PBE+D3 predicts that rock-salt SrS [Fm-3m] (+3% shear strain between [001] and [110]) has a theoretical direct band gap of 2.869 eV. As measured, unstrained SrS (NaCl type, Fm-3m) has a smallest direct gap of 4.83 eV (single crystal, 2 K, direct gap at X point).
PBEsol predicts that rock-salt CsF [Fm-3m] has a unit-cell edge length a of 5.957 angstrom, a ρ of 4.772 g/cm³, an average nearest-neighbor distance of 2.979 angstrom, a minimum first-shell coordination distance d_min of F of 2.979 angstrom and a first-shell F bond distance (max.) of 2.979 angstrom. Experiment gives it a = 6.01 Å (rock-salt, 298 K) and a density of 4.64 g/cm³ (single crystal).
HSE06 gives rock-salt PbSe [Fm-3m] (under 2 GPa) a theoretical energy gap of 0.61 eV. Measurements on PbSe (Fm-3m) at ambient pressure find a band gap of 0.27 eV (powder, diffuse reflectance).
PBEsol gives OsO2 [P42/mnm] (under 5 GPa) a (V − V0)/V0 of -1.586 %.
PET-OMat-S (machine-learned potential) gives TiMoSi [P3m1] an elastic constant C44 of 55.30 GPa, a Poisson's ratio νH in the Hill approximation of 0.401, a polycrystalline longitudinal elastic wave velocity vl of 5.470 km s⁻¹, a S-wave velocity of the polycrystalline material of 2.224 km s⁻¹ and a Debye temperature (elastic) of 296.8 K.
PBEsol predicts that Mo3ZrN4 [P-6m2] has an incompressibility of 333 GPa.
GW (G0W0@PBE) predicts that Al2AsSb [P-4m2] (+1% biaxial strain in the (001) plane) has a theoretical energy gap of 1.37 eV.
r2SCAN predicts that ScPd3 [Pm-3m] (on the lattice of YPd3) has an electronic density of states near the Fermi level (within about 0.2 eV) of 0.652 states/eV per atom and a mean Fermi speed of 3.801 10⁵ m/s.
PBEsol+SOC predicts that TaNbC2 [P-6m2] has an electronic density of states near the Fermi level (within about 0.2 eV) of 0.807 states/eV per atom and a mean Fermi speed of 3.389 10⁵ m/s.
PET-OMAD-S (machine-learned potential) gives RhO2 [P42/mnm] an elastic constant C11 of 258.1 GPa, an elastic constant C12 of 272.3 GPa, an elastic constant C13 of 186.7 GPa, an elastic constant C33 of 535.3 GPa and an elastic constant C44 of 118.5 GPa.
PBEsol gives zinc-blende BP [F-43m] (under 5 GPa) a Poisson's ratio νH in the Hill approximation of 0.152, a polycrystalline longitudinal elastic wave velocity vl of 11.58 km s⁻¹, a S-wave velocity of the polycrystalline material of 7.417 km s⁻¹ and a Debye temperature (elastic) of 1084 K. In experiments on BP (F-43m) at ambient pressure, the Poisson's ratio is 0.19 and the Debye temperature is 985 K.
r2SCAN predicts that K2Te [Fm-3m] (biaxially strained by -1% in the (001) plane) has a cell volume per atom of 45.2 Å3/atom. Experimentally, unstrained K2Te (Fm-3m) has a volume of 45.15 Å³/atom (diffraction).
PW91 predicts that In3N2As [P3m1] has an electronic density of states near the Fermi level (within about 0.2 eV) of 0.163 states/eV per atom.
MACE-MPA-0 (machine-learned potential) gives MoSi2-type Ti2Pd [I4/mmm] (biaxially strained by +0.75% in the (001) plane) a strain-induced change in total energy of 0.838 meV/atom and a mean in-plane stress (negative in compression) of 1.127 GPa.
PBEsol on HSE06 bands + spin-orbit coupling gives Mg2Si [Fm-3m] a μn (directional avg., T = 300 K) of 520.2 cm²/Vs, an electron mobility along the stress direction at 300 K of 520.2 cm²/Vs, a mean electron mobility transverse to the applied stress at 300 K of 520.2 cm²/Vs, a p-type carrier mobility at 300 K (orientational average) of 156.2 cm²/Vs, a μh along the stress axis at 300 K of 156.2 cm²/Vs and a mean transverse hole mobility μh (⊥ loading axis, T = 300 K) of 156.2 cm²/Vs. When it is measured, the electron mobility is 405 cm²/(V s) (300 K, Hall mobility) and the hole mobility is 65 cm²/(V s) (300 K, Hall mobility).
PBEsol predicts that antifluorite Na2S [Fm-3m] has a CBM effective mass of 0.28 m0.
PBEsol gives Ti3AlB [Pm-3m] (using the Ti3AlC cell parameters) a resistivity ρ at 300 K of 48.6 uOhm cm.
rev-vdW-DF2 predicts that BN [P-6m2] (under 1.5 GPa) has an elastic constant C33 of 50.75 GPa, an elastic constant C44 of 7.97 GPa and a Poisson's ratio νH in the Hill approximation of 0.227. Experimentally, BN (cubic, F-43m) at ambient pressure has a Poisson's ratio of 0.15.
HSE06@PBE predicts that defect chalcopyrite ZnGa2S4 [I-4] has a theoretical energy gap of 3.52 eV.
LDA predicts that D022 TiAl3 [I4/mmm] has an electronic density of states near the Fermi level (within about 0.2 eV) of 0.412 states/eV per atom and a mean Fermi speed of 4.772 10⁵ m/s.
PBEsol predicts that fcc LaH3 has an electronic density of states near the Fermi level (within about 0.2 eV) of 0.036 states/eV per atom.
PBEsol gives Li3Au [Fm-3m] (+3% uniaxial strain along [001], other dimensions held) (remark: doubtful: the differences between the cells may be largely numerical noise or rounding) a ρ0λ averaged over transport directions of 12.33 10⁻¹⁶ Ω m², a product of resistivity and electron mean free path in the ab plane of 12.29 10⁻¹⁶ Ω m² and a c-axis resistivity–mean free path product of 12.42 10⁻¹⁶ Ω m².
PBE predicts that TiSiC2 [P-4m2] has a CBM effective mass of 0.51 m0.
PBEsol gives rock-salt TiC (under 3 GPa) a resistivity ρ at 300 K of 11.9 uOhm cm. As measured, TiC (NaCl type, Fm-3m) at ambient pressure has a resistivity of 60 μΩ cm.
AM05 predicts that B3N2P [I-4m2] (on the lattice of B3N2As) has a theoretical direct band gap of 1.595 eV.
PET-OMAD-S (machine-learned potential) predicts that ordered Ta0.5Nb0.5 [Pm-3m] has a cell volume per atom of 17.6 Å3/atom.
PBEsol gives ordered K0.25Li0.75F [Pm-3m] a cell volume per atom of 12.2 Å3/atom.
revTPSS predicts that rock-salt BaS (biaxially strained by -0.8% in the (110) plane) has a theoretical direct band gap of 2.328 eV. In experiments on unstrained BaS (NaCl type, Fm-3m), the smallest direct gap is 3.94 eV (single crystal, 2 K, direct gap at X point).
HSE06@PBE predicts that Ga2AlN3 [P3m1] has a theoretical direct band gap of 3.631 eV. Experiment gives Ga2AlN3 (alloy, P63mc) a band gap of 4.09 eV (film, photoluminescence peak).
r2SCAN gives VMo2B6 [R-3m] (remark: doubtful: it includes the strain energy of another functional's geometry) an enthalpy of mixing ΔH_mix from the P6/mmm end members VB2 and MoB2 of 8.533 meV/atom.
TPSS predicts that wurtzite GeC [P63mc] has a cell volume per atom of 11.9 Å3/atom.
PBEsol gives TiNbB [P3m1] (using the TiNbC cell parameters) a resistivity ρ at 300 K of 34.0 uOhm cm.